Computed values

| compound | space group | case | method | remark | result | experiment |
|---|---|---|---|---|---|---|
| Ga2AlAs3 | R3 | - | PET-OMat-S (machine-learned potential) | without LO-TO splitting | highest zone-center phonon 342 cm-1 | - |
| AgCuSn2 | P-3m1 | - | PBEsol | - | density of states within about 0.4 eV of the Fermi level 0.336 states/eV per atom | - |
| hcp silver | - | +1.5% biaxial strain parallel to (0001) | EAM (force field) | without LO-TO splitting | highest zone-center phonon 172 cm-1 | - |
| SnWS4 | Cm | - | optB88-vdW | - | density of states within about 0.2 eV of the Fermi level 0.340 states/eV per atom | - |
| GeSi7C8 | Pm | - | r²SCAN | - | mean distance from the Ge site to its 4 nearest neighbours 1.951 Å | - |
| Sn6PbSi3 | Cm | uniaxially strained by -3% along [100] | r²SCAN+D3(BJ) | - | calculated band gap 0.00 eV | - |
| La2NiS4 | I4/mmm | uniaxially strained by -3% along [001] | r²SCAN | - | density of states within about 0.2 eV of the Fermi level 0.547 states/eV per atom; spin polarisation near the Fermi level -53.00 %; largest spin moment on one atom 0.936 μB | - |
| Sc2TaNbO8 | P2 | +4.5% shear, axes [010] and [100] | r²SCAN | doubtful | hole mass (harmonic mean over directions) 2.851 m_e | - |
| SnPtS4 | P-3m1 | - | rev-vdW-DF2 | - | lowest optical phonon at the zone centre (negative if imaginary) 29.25 cm⁻¹ | - |
| 2H-lead iodide | - | +3% biaxial strain parallel to (0001) | LDA | - | lowest optical phonon at the zone centre (negative if imaginary) 61.15 cm⁻¹ | - |
| Cd3ZnSe2Te2 | Cm | -3% [001] uniaxial strain, lateral dimensions fixed | r²SCAN | - | electron effective mass 0.10 m_e | - |
| Pb2SeTe | P4mm | +1% [001] uniaxial strain, lateral dimensions fixed | PBEsol | - | energy relative to the unstrained cell 0.688 meV/atom; uniaxial stress, positive in tension 0.740 GPa | - |
| Ga3AlPAs3 | Amm2 | +1.6% uniaxial strain along [010] | GFN1-xTB (tight binding) | - | volume 23.2 Å³/atom | - |
| CsGeI2Br | Pmmm | -1% biaxial strain in the (001) plane | PBEsol | - | hole mass (harmonic mean over directions) 0.274 m_e; energy relative to the unstrained cell 1.195 meV/atom; mean in-plane stress, positive in tension -0.479 GPa | - |
| Pd2AuIn | Fm-3m | - | PBEsol | - | volume 16.3 Å³/atom | - |
| Hf2VRh | P4/mmm | - | r²SCAN | - | density of states within about 0.2 eV of the Fermi level 0.959 states/eV per atom; mean Fermi velocity 3.418 10⁵ m/s | - |
| CuO | F-43m | - | PBEsol | - | volume 11.0 Å³/atom | CuO (C2/c): volume 10.13 Å³/atom (diffraction) |
| LiBiGe2O6 | P4/mmm | - | r²SCAN | - | volume 10.5 Å³/atom | - |
| 3R-CuRhO2 | - | (0001) biaxial strain, ε∥ = +3.6%, ε⊥ = 0 | PET-OMAD-S (machine-learned potential) | - | energy relative to the unstrained cell 27.77 meV/atom; mean in-plane stress, positive in tension 10.03 GPa | - |
| Sc2GaAl3N6 | Cm | uniaxially strained by +1% along [100] | PBEsol | - | calculated smallest direct gap 1.627 eV | - |
| HfGe2Si3N8 | C2 | -2% biaxial strain parallel to (001) | PBEsol | - | electron effective mass 0.45 m_e | - |
| Mn2PBr | P3m1 | - | LDA | doubtful | density of states within about 0.2 eV of the Fermi level 0.582 states/eV per atom; spin polarisation near the Fermi level -41.02 % | - |
| FePt3 | P4/mmm | pressurized to 6 GPa | PBEsol | - | density of states within about 0.4 eV of the Fermi level 0.886 states/eV per atom; largest spin moment on one atom 3.270 μB | FePt3 (Pm-3m) at ambient pressure: ordered moment 3.3 μB (for Fe) |
| Ti3MoS7Se | P3m1 | uniaxially strained by +3.6% along [11-20] | LDA | doubtful | density of states within about 0.4 eV of the Fermi level 0.353 states/eV per atom | - |
| InB3N4 | P-43m | - | r²SCAN | - | electron effective mass 0.83 m_e | - |
| HfWO5 | I4mm | - | PET-OMAD-S (machine-learned potential) | - | volume 19.2 Å³/atom | - |
| Cu2InGaS4 | I-4 | - | PBEsol | - | volume 19.4 Å³/atom | - |
| GdGa2AlO6 | R3 | in the InGa2AlO6 lattice | HSE06 | - | calculated band gap 5.26 eV | - |
| BaPbSn2O6 | Pmm2 | - | PBEsol | - | formation energy -1.88 eV/atom | - |
| TaNbO5 | Pmn21 | +1% uniaxial strain along [010], other dimensions held | LDA | - | energy relative to the unstrained cell 1.411 meV/atom; uniaxial stress, positive in tension 3.677 GPa | - |
| trigonal selenium | - | uniaxially strained by +2% along [11-20] | LDA | doubtful: it relaxed to a cell whose proportions differ from the given one's by over 8% | electron effective mass 0.06 m_e | - |
| BeCd3S2Se2 | P3m1 | +0.5% biaxial strain parallel to (11-20) | HSE06@PBE | - | calculated band gap 1.74 eV | - |